Simulation summary

PbHgTe₂ (P3m1) was studied in PET-OMat-S+D3(BJ) (machine-learned potential), where its average volume per atom equals 37.5 Å³ per atom.

YBiO₄ (I4₁/amd) was studied in DFT (PBE), where its average volume per atom equals 16.0 Å³ per atom.

Within MACE-MPA-0 (machine-learned potential), MnCoTi₂O₆ (R3) (remark: not the ground state) is found to have an average volume per atom of 11.1 Å³ per atom.

BaSrNiSbO₆ (F4̄3m) was studied in MACE-MPA-0 (machine-learned potential), where its average volume per atom equals 13.4 Å³ per atom.

Within DFT (PBEsol), TaNbW2 (Pmmm) is found to have an average volume per atom of 16.5 Å³ per atom.

Ta₂VTiSi₄ (Pmm2) was studied in DFT (PBEsol), where its average volume per atom equals 14.7 Å³ per atom.

ordered Mg₀.₂Zn₀.₈Se₀.₆Te₀.₄ (R3m) was studied in PW91, where its average volume per atom equals 27.2 Å³ per atom.

Within DFT (PBE), IrCu₃ (R3̄m) is found to have an average volume per atom of 12.9 Å³ per atom.

In the lab, WRh3 (P63/mmc) shows a volume of 14.00 Å³/atom (diffraction). Within DFT (PBEsol), WRh3 (P63/mmc) is found to have an average volume per atom of 13.9 Å³ per atom.

ScHO₂ (Cmc2₁) (at a pressure of 4 GPa) was studied in rev-vdW-DF2, where its average volume per atom equals 10.1 Å³ per atom.

As measured, unstrained LuOs3B2 (P6/mmm) has a volume of 13.16 Å³/atom (diffraction). LuOs₃B₂ (P6/mmm) ((101̄0) plane strained biaxially by +1.6%) was studied in DFT (PBEsol), where its average volume per atom equals 13.2 Å³ per atom.

In the lab, unstrained GeSe (Pnma) shows a volume of 22.91 Å³/atom (diffraction). α-germanium selenide (Pnma) (uniaxial [001] strain of -1.5%) was studied in rev-vdW-DF2, where its average volume per atom equals 23.5 Å³ per atom.